Calculated properties

1. Co₅P₂Y₂ (P4/mmm), -1.5% biaxial strain in the (001) plane: PBEsol+SOC total magnetic moment per atom 0.04 Bohr magnetons per atom
2. C36H22Br3N10 (P-1): rVV10 (remark: doubtful) volume 11.8 Å^3/atom [expt.: volume 12.88 Å³/atom (293 K, diffraction)]
3. O₉Pb₃RuTiZr (Amm2), +1.2% biaxial strain in the (100) plane: WC DOS within ~0.4 eV of E_F 0.217 states/eV per atom, spin polarisation of the electronic states near the Fermi level -36.16 %, maximum site-projected spin moment 1.209 μ_B
4. Ca₆Eu (R-3), +1.2% biaxial strain in the (0001) plane: HSE (remark: doubtful: the average over energy may be far from the value at the Fermi level itself, and can even change the other way) DOS within ~0.2 eV of E_F 0.999 states/eV per atom
5. Ag₇Al (I4/mmm): GFN1-xTB (tight binding) volume 18.5 Å^3/atom
6. AlAs₂In₂P (P3m1), at 3 GPa: HSE12s computed minimum vertical band gap 1.479 eV
7. ordered Ag₂Zn₀.₅Cd₀.₅O₄ (F-43m): rSCAN (remark: doubtful: the cells may be in different spin or electronic states, so their differences needn't come from the stated change) computed band gap 0.00 eV
8. CI₂Se₄ (Pna2₁), at 4 GPa: HSE06+D3 average electron effective mass 0.34 m_0
9. C₂NbSi (R3m): PET-OMat-S (machine-learned potential) elastic stiffness constant C44 47.65 GPa, Poisson's ratio ν_H in the Hill approximation 0.314, longitudinal sound speed in the polycrystalline material 7.736 km/s, shear sound speed (polycrystalline) 4.029 km/s, Debye temperature from elastic constants 578.8 K
10. FeMnO₇Sr₃ (Cmcm): SevenNet-l3i5 (machine-learned potential) (remark: not the ground state) volume 13.0 Å^3/atom
11. ZrSnTeS3, sheet: rev-vdW-DF2 (remark: doubtful) WF 5.90 eV
12. Cs₂NiRh₂S₄ (Cmme), -0.8% biaxial strain in the (001) plane: HSE volume 25.5 Å^3/atom